{"compound": "Bi2VAsO8", "space_group": "I-4", "method": "PBE", "hole effective mass (harmonic mean over directions) [m0]": 1.199}
{"compound": "lanthanum copper oxysulfide (LaCuOS)", "space_group": "P4/nmm, #129", "system": "biaxially strained by +1% in the (001) plane", "lab value": "unstrained LaCuOS (ZrCuSiAs type, P4/nmm): band gap 3.1 eV", "method": "HSE06", "calculated energy gap [eV]": 2.88}
{"compound": "β-silicon nitride", "space_group": "P6₃/m, #176", "system": "biaxially strained by +0.8% in the (0001) plane", "lab value": "unstrained Si3N4 (Fd-3m): band gap 5.05 eV", "method": "PBE", "calculated lowest direct bandgap [eV]": 4.578}
{"compound": "Ge1 Si3", "space_group": "Pmn2₁, #31", "system": "biaxially strained by +0.75% in the (001) plane", "method": "HSE06@PBE", "calculated lowest direct bandgap [eV]": 1.066}
{"compound": "Cd1 O2 Zn1", "space_group": "P4̄m2, #115", "method": "PBE", "formation enthalpy [eV atom⁻¹]": -1.26}
{"compound": "silver (Ag)", "space_group": "Fm3̄m, #225", "system": "under uniaxial strain of -1.5% in the [110] direction", "lab value": "unstrained Ag (Fm-3m): band gap 0 eV (a metal, no gap)", "method": "SCC-DFTB (tight binding)", "calculated energy gap [eV]": 0.00}
{"compound": "Al1 In2 Sb3", "space_group": "I4̄m2, #119", "method": "PBEsol", "C33 [GPa]": 66.01, "C44 [GPa]": 29.96, "Poisson's ratio (Voigt–Reuss–Hill average)": 0.285, "hardness (Vickers, empirical estimate) [GPa]": 3.509, "speed of sound (longitudinal, polycrystalline) [km s⁻¹]": 3.833, "aggregate shear-wave velocity VS [km s⁻¹]": 2.103}
{"compound": "Hf3 Nb1 O8", "space_group": "Pm3̄m, #221", "system": "biaxially strained by -1.5% in the (001) plane", "method": "PBEsol", "strain-induced change in total energy [meV per atom]": 9.569, "mean in-plane stress σ∥ (positive = tensile) [GPa]": -9.689}
{"compound": "Al2 Ga1 N4 Y1", "space_group": "C2/m, #12", "system": "under uniaxial strain of -0.5% in the [100] direction", "method": "LDA", "hole effective mass (harmonic mean over directions) [m0]": 0.460, "strain-induced change in total energy [meV per atom]": 0.332, "σ (uniaxial, tension positive) [GPa]": -2.139}
{"compound": "Pt1 S4 Ta1", "space_group": "P2/m, #10", "method": "rev-vdW-DF2", "formation enthalpy [eV atom⁻¹]": -0.80}
{"compound": "Cu2 In1 O4 Sc1", "space_group": "P3̄m1, #164", "method": "PBEsol", "C33 [GPa]": 367.0, "C44 [GPa]": 18.76, "Poisson's ratio (Voigt–Reuss–Hill average)": 0.366, "speed of sound (longitudinal, polycrystalline) [km s⁻¹]": 5.955, "aggregate shear-wave velocity VS [km s⁻¹]": 2.741, "elastic-constant Debye temperature TD [K]": 390.3}
{"compound": "hafnium silicate (HfSiO₄)", "space_group": "P3̄m1, #164", "method": "PBE", "hole effective mass (harmonic mean over directions) [m0]": 1.374}